Li2Yb5O4(BO3)3 (P21/m): theory against experiment

Volume
- expt.: 11.65 Å³/atom (diffraction)
- calculated, r2SCAN meta-GGA: 11.61 Å³/atom